Simulation summary

* NaPSe2 (R-3m): LDA (remark: doubtful) hole eff. mass (directional harmonic avg.) 0.621 mₑ
* tetragonal Sc₂HfAu (No. 123): PBEsol min. optical phonon freq. at Γ (imag. as negative) 81.18 cm⁻¹
* Sr2YSbO6 (C2/m): PBEsol (remark: doubtful) hole eff. mass (directional harmonic avg.) 2.264 mₑ
* PbRuTeO6 (P312), +1% biaxial strain in the (0001) plane: LDA highest spin moment of any atom 1.359 Bohr magnetons
* rhombohedral AcTlSe₂ (No. 166): PBEsol hole eff. mass (directional harmonic avg.) 0.295 mₑ, arithmetic mean of the Voigt and Reuss shear moduli 18.93 GPa, Hill Young's modulus EH 48.67 GPa, elastic tensor component C11 67.77 GPa, elastic tensor component C12 23.46 GPa
* tetragonal Mg₂PbSiSb₄ (No. 82): HSE06 theoretical minimum direct band gap 0.855 eV, hole eff. mass (directional harmonic avg.) 0.155 mₑ
* cubic Cu₃RhAl₄ (No. 229): RPA@r²SCAN (remark: doubtful: the cell and its end members may not have kept one structure) formation energy referenced to the Pm3̄m phases of RhAl and CuAl -49.73 meV/atom
* CuCdAlS3 (Cm), -2% biaxial strain in the (001) plane: MACE-MPA-0 (machine-learned potential) (remark: without LO-TO splitting) highest Γ-point phonon frequency 438 cm⁻¹
* orthorhombic Lu₂Rh₂Sb (No. 71), in the La₂Rh₂Sb lattice: PBEsol λ 0.747, average distance an electron travels between collisions at 300 K 2.993 nm
* trigonal Ga₂AlP₃ (No. 156): HSE06 theoretical minimum direct band gap 2.891 eV
* rhombohedral Hf₃C₂ (No. 166): PBEsol bulk resistivity at room temperature 19.2 μΩ-cm
* pyrite-type platinum pernitride, biaxially strained by +1.6% in the (001) plane: PBEsol static dielectric constant κ 21.7
* trigonal ordered MgSe₀.₅Te₀.₅ (No. 156), under 3 GPa pressure: PET-OMAD-S (machine-learned potential) V/N 27.7 Å3/atom
* monoclinic W₂S₃O₃ (No. 12): PBEsol density of states within about 0.4 eV of the Fermi energy 0.162 states/eV per atom, arithmetic mean of the Voigt and Reuss shear moduli 30.75 GPa, Hill Young's modulus EH 75.43 GPa, highest Γ-point phonon frequency of the simulation cell 842.6 cm⁻¹, Poisson's ratio (Voigt–Reuss–Hill average) 0.226, polycrystalline P-wave velocity 4.100 km s⁻¹
* perovskite YGaO3 (Pnma): HSE06 theoretical VBM–CBM gap 5.83 eV
* Sn2GeSi (P3m1), +1.5% biaxial strain in the (11-20) plane, other dimensions held: r²SCAN mean nearest-neighbour (NN) spacing 2.614 angstrom, minimum first-shell coordination distance d_min of Sn 2.632 angstrom, maximum distance from Sn to its first-shell neighbors 2.757 angstrom
* cubic Mg₃ZrIr₄ (No. 229): optB88-vdW V/N 15.8 Å3/atom
* TlAlPAs (Cc): PBEsol length of lattice vector a 8.250 angstrom, cell parameter along the b axis 8.248 angstrom, lattice parameter c 7.101 angstrom, crystallographic density Dx 5.670 g/cm3, mean nearest-neighbour (NN) spacing 2.451 angstrom, conventional-cell β 125.2 degrees
* trigonal ordered Fr₃TeSe₀.₅S₀.₅ (No. 143): PBEsol (remark: without LO-TO splitting) highest Γ-point phonon frequency 361 cm⁻¹
* rock-salt LaSe (Fm-3m): PBEsol V/N 27.3 Å3/atom [measured: volume = 27.60 Å³/atom (diffraction)]
* monoclinic V₂Al₃ (No. 12): MN15-L density of states within about 0.2 eV of the Fermi energy 0.322 states/eV per atom
* tetragonal Sc₆AlSn (No. 123): r²SCAN density of states within about 0.2 eV of the Fermi energy 1.725 states/eV per atom
* rhombohedral CdGaAsS (No. 160): PBEsol E_form -0.47 eV atom⁻¹
* Cd5SSe4 (I-4): r²SCAN V/N 28.1 Å3/atom